DFT results

We ran r2SCAN+rVV10 on P213 RuSi(110) on P-3m1 Nd2O2Se(01-11) and found that its work of interfacial separation is 1.30 J/m², its minimum interfacial distance is 1.69 Å and its interface dipole potential step ΔV is 1.95 eV.
We ran r2SCAN+rVV10 on Fm-3m ErAs(100) on Fm-3m CaS(100), fit 2 and found that its minimum interfacial distance is 2.94 Å and its interface dipole potential step ΔV is 0.592 eV.
When cubic Li2O (111) deposited on orthorhombic CaNb2O4 (010) is calculated with r2SCAN+rVV10 with HSE06 band edges, the hole barrier from Li2O into CaNb2O4 is -3.66 eV and the electron barrier from CaNb2O4 into Li2O is 0.910 eV.
We ran r2SCAN+rVV10 with HSE06 band edges on cubic Au (111) deposited on rhombohedral NdAlO3 (11-20) (remark: this method failed a lab check: a barrier's change between two metals on one substrate; 4f levels left out) and found that its barrier height Φ_Bn is 2.32 eV and its barrier height Φ_Bp is 3.36 eV.
We ran r2SCAN+rVV10 on InSe (0001) (P6_3/mmc) grown on trigonal La2O3 (0001) and found that its work of interfacial separation is 0.405 J/m², its minimum interfacial distance is 3.41 Å and its interface dipole potential step ΔV is -0.173 eV.
When Pt solute in Cu at 550 K is calculated with r²SCAN, the free energy of grain boundary segregation is -0.174 eV, the most negative segregation energy is -0.396 eV and the volume increase per atom of solute in solid solution is 4.86 Å³.
When a two-layer Li2WSe4 slab is calculated with r2SCAN+rVV10 (remark: this method failed a lab check: work of separation), the interlayer separation energy is 0.208 J/m².
When monoclinic V2O5 (001) grown on cubic Cs2SnCl6 (111) is calculated with r2SCAN+rVV10, the work of interfacial separation is 0.177 J/m², the minimum interfacial distance is 3.21 Å and the interface dipole potential step ΔV is 0.390 eV.
We ran r²SCAN on the Pt/Si (111) contact and found that its interfacial energy σ is -3.44 J/m².
Experiment gives TeO3 (R-3c) a band gap of 3.1 eV (reanalysis of a published diffuse reflectance spectrum). We ran DD-RSH-CAM with spin-orbit coupling on orthorhombic TeO3 (tellurium trioxide) (#62) and found that its calculated band gap is 4.16 eV.
When trigonal Al2Si8C9O (#156) is calculated with HSE, the calculated band gap is 0.00 eV.
When a-HfO2 with a CoLa metal gate is calculated with r²SCAN (remark: a learned potential made the glass), the work function of the separated electrode is 2.72 eV and the ideal work of separation with unrelaxed surfaces is 2.56 J/m².
We ran r2SCAN+rVV10 with HSE06 band edges on orthorhombic RuSb2 (010) deposited on tetragonal CdSnP2 (101) and found that its hole barrier from RuSb2 into CdSnP2 is 0.466 eV and its electron barrier from CdSnP2 into RuSb2 is -0.211 eV.
When monoclinic PbHfO4 (#13) is calculated with r²SCAN, the optical dielectric constant calculated with r2SCAN is 5.29.
We ran r2SCAN+rVV10 with HSE06 band edges on Fm-3m PbF2(111) on P63/mmc WSe2(0001) and found that its hole barrier from PbF2 into WSe2 is -1.97 eV and its electron barrier from WSe2 into PbF2 is 2.04 eV.
When cubic LiI (110) deposited on orthorhombic Si2CN4 (100) is calculated with r2SCAN+rVV10 with HSE06 band edges, the hole barrier from LiI into Si2CN4 is 1.18 eV and the electron barrier from Si2CN4 into LiI is 0.374 eV.